Simulation summary

1. Co<sub>2</sub>Ag<sub>3</sub>Al<sub>3</sub> (space group No. 123), under 10 GPa pressure: DFT (LDA) volume per atom 12.8 Å3/atom
2. orthorhombic antimony trisulfide: PET-OMAD-S+D3(BJ) (machine-learned potential) volume per atom 21.8 Å3/atom [lab value: volume = 24.25 Å³/atom (diffraction)]
3. BaAu<sub>4</sub>Sb<sub>2</sub> (space group No. 166): PET-MAD-S 1.6 (machine-learned potential) volume per atom 24.9 Å3/atom
4. Ga<sub>4</sub>Al<sub>4</sub>P<sub>5</sub>As<sub>3</sub> (space group No. 25), under 2 GPa pressure: DFT-r2SCAN volume per atom 20.8 Å3/atom
5. TaMn<sub>2</sub>In (space group No. 123), collinear AFM, moments changing sign from one (110) plane to the next: DFT-r2SCAN volume per atom 16.7 Å3/atom
6. AgScSe<sub>2</sub> (space group No. 40): DFT-PBEsol volume per atom 26.5 Å3/atom
7. CeCoSi (space group No. 129), -0.75% strain applied along the [001] axis: CHGNet 0.3.0 (machine-learned potential) volume per atom 18.0 Å3/atom
8. MnRuBr6 (space group C2/m): r2SCAN+rVV10 volume per atom 27.2 Å3/atom